DFT results

| formula | symmetry | system | method | remark | result | measured |
|---|---|---|---|---|---|---|
| Cd2P2O7 | C2/m | at 3 GPa | HSE06@PBE | - | theoretical bandgap 4.97 eV | - |
| In3AlSb4 | R3m | - | PBE | - | formation energy -0.14 eV per atom | - |
| Ge11Si5 | P3m1, No. 156 | - | GFN1-xTB (tight binding) | - | cell volume per atom 23.6 Å³ per atom | - |
| Zn2STe | P63mc | - | PBEsol+D3(BJ) | without LO-TO splitting | ω_max(Γ) 347 cm-1 | - |
| GeO6Si2 | C2, No. 5 | shear strain of +4.5% between the [100] and [010] directions | PBE | - | electron band mass 0.54 m0 | - |
| CdS2Zn | P3m1, No. 156 | uniaxial strain ε = +0.75% along [1-100] | PBE | without LO-TO splitting | ω_max(Γ) 309 cm-1 | - |
| Sr2MnSnO6 | P4/mmm | - | CHGNet 0.3.0 (machine-learned potential) | not the ground state | bulk elastic modulus 124 GPa | - |
| CaLi4MgSi2 | R3m, No. 160 | +1% (0001) biaxial strain | PBEsol | - | lattice constant a 4.534 angstrom; c 24.24 angstrom; density 1.712 g/cm³; avg. NN distance r_NN 2.697 angstrom; shortest Ca–X distance (X in the first shell) 2.842 angstrom; largest Ca–ligand distance in the first coordination shell 3.325 angstrom | - |
| GaInO6Sc2 | R3, No. 146 | uniaxial strain ε = -3% along [0001] | PBEsol | - | theoretical minimum direct band gap 3.228 eV | - |
| RbKCa2F6 | Fm-3m | +3% uniaxial strain along [001] | PBE | - | electron band mass 0.54 m0 | - |
| AgAsO2 | C2/m, No. 12 | - | HSE06@PBE | - | theoretical bandgap 3.01 eV | - |
| Cu3Ni2 | C2/m, No. 12 | - | r2SCAN | - | lattice constant a 8.288 angstrom; cell length b 2.493 angstrom; c 6.113 angstrom; density 9.302 g/cm³; avg. NN distance r_NN 2.463 angstrom; β angle of the conventional unit cell 119.5 degrees | - |
| AlB2-type vanadium diboride | P6/mmm, No. 191 | uniaxial strain ε = -1.6% along [1-100] | PBE | - | lattice constant a 2.962 angstrom; c 3.040 angstrom; density 5.169 g/cm³; avg. NN distance r_NN 1.899 angstrom; shortest B–X distance (X in the first shell) 1.709 angstrom; largest B–ligand distance in the first coordination shell 1.723 angstrom | unstrained VB2 (P6/mmm): a = 2.998 Å; unstrained VB2 (hexagonal, P6/mmm): density = 5.1 g/cm³ (theoretical density) |
| HfNbO4 | R-3m, No. 166 | - | r2SCAN | - | cell volume per atom 10.5 Å³ per atom | - |
| VW3MoC4N | Cm | +0.75% uniaxial strain along [100] | r2SCAN | - | largest Mo–ligand distance in the first coordination shell 2.214 angstrom; strain averaged over the two transverse directions -0.142 % | - |
| CMoOW | P3m1, No. 156 | - | PBEsol | - | N(E) within ~0.2 eV of E_F 0.374 states/eV per atom; average electron speed at the Fermi level 3.159 10⁵ m/s | - |
| Zn2SnGeO6 | R3 | +1.5% biaxial strain in the (0001) plane | HSE06@PBE | doubtful: the step to a band edge, which was taken from another method's bands, may not hold here | theoretical bandgap 2.72 eV | - |
| AlBN2 | P3m1, No. 156 | at p = 4.5 GPa | PBE+D3(BJ) | - | cell volume per atom 10.0 Å³ per atom | - |
| rutile (titanium(IV) oxide) | - | - | LDA | - | theoretical bandgap 1.86 eV | band gap = 3.05 eV (rutile, 298 K) |
| NbS8Ti2V | Pmmm, No. 47 | shear strain of +1.5% between the [010] and [100] directions | PBE | - | N(E) within ~0.4 eV of E_F 0.474 states/eV per atom; spin polarization ratio near the Fermi energy 31.16 %; highest spin moment of any atom 0.848 Bohr magnetons; E_strain 0.688 meV per atom; shear stress τ 0.751 GPa | - |
| HfGe4SiN8 | C2/m | -0.75% uniaxial strain along [001] | PBEsol | - | hole effective mass (harmonic mean over directions) 0.453 m0; E_strain 0.830 meV per atom; longitudinal stress in uniaxial tension (+) or compression (−) -2.989 GPa | - |
| Bi2Pd | I4/mmm, No. 139 | - | MS2 | - | N(E) within ~0.2 eV of E_F 0.436 states/eV per atom | - |
| TaSbSe5 | I4mm | - | PBEsol | - | N(E) within ~0.2 eV of E_F 0.458 states/eV per atom | - |
| indium(II) sulfide (InS) | - | 2D sheet, -1.2% uniaxial strain along the shortest lattice vector | PBE+D3(BJ)+SOC | - | electron affinity χ 4.30 eV | - |
| ZrNb3C4 | R-3m | -1% biaxial strain in the (0001) plane | PBEsol | - | N(E) within ~0.2 eV of E_F 0.316 states/eV per atom; E_strain 4.338 meV per atom; ⟨σ_∥⟩ (tension positive) -5.988 GPa | - |
| O4SiSn | C2, No. 5 | - | MS2 | doubtful: it includes the strain energy of another functional's geometry | formation energy -2.17 eV per atom | - |
| Ge3Si7 | Cm, No. 8 | uniaxial strain ε = -0.8% along [010] | Tersoff (force field) | - | cell volume per atom 20.7 Å³ per atom | - |
| GeO2Pb | Cm, No. 8 | at p = 2 GPa | HSE06@PBE | - | theoretical minimum direct band gap 2.228 eV | - |
| stannite Cu2ZnSiTe4 | I-42m | - | PBEsol | - | formation energy -0.11 eV per atom | - |
| AsBiGa2 | P-4m2, No. 115 | -0.75% (110) biaxial strain | AM05 | without LO-TO splitting | ω_max(Γ) 229 cm-1 | - |
| caesium peroxide (CsO) | Immm, No. 71 | at the lattice parameters of RbO | r2SCAN | without LO-TO splitting | ω_max(Γ) 888 cm-1 | unstrained CsO (Immm): highest zone-centre phonon = 742 cm⁻¹ (by Raman scattering) |
| Ge2NiRu | Pmn21, No. 31 | - | PBEsol | doubtful: it includes the strain energy of another functional's geometry | formation energy -0.33 eV per atom | - |